Crystal, Space group, System, Method, Remark, Result, experiment
NaZnAsO4, I-4, -, SevenNet-l3i5 (machine-learned potential), without LO-TO splitting, highest zone-center phonon frequency 790 cm⁻¹, -
VWCr₂, P4/mmm, "molybdenum atom occupying a tungsten lattice site (Mo_W), substitution level 1/8", r²SCAN+SOC, -, substitution energy 0.05 eV, -
Co₄GaAl₃, Pmmm, -, PBEsol, -, volume 11.3 Å³ per atom, -
K₂HgSiTe₄, I4̄2m, "gold atom occupying a mercury lattice site (Au_Hg), substitution level 1/4", MACE-MPA-0 (machine-learned potential), -, substitution energy 0.46 eV, -
Ba₂YAg₃Bi₄, P4̄m2, "neutral bismuth vacancy defect (Vac_Bi) (site 1 of 3), 30-atom simulation cell, with respect to the elemental phases", TM, doubtful: it includes the strain energy of another functional's geometry, formation energy 1.38 eV, -
1T-TiS₂, -, "bromine atom occupying a sulfur lattice site (Br_S), substitution level 1/18", mBEEF, doubtful: it includes the strain energy of another functional's geometry, substitution energy -0.26 eV, -
NaScGe₂O₆, C2/c, -, r2SCAN, -, volume 12.4 Å³ per atom, "volume 12.38 Å³/atom (293 K, diffraction)"
Ba₆SSe₃Te₂, C2/m, -, r2SCAN, -, calculated widest gap near the Fermi level 2.097 eV; calculated gap between filled and empty levels 2.097 eV, -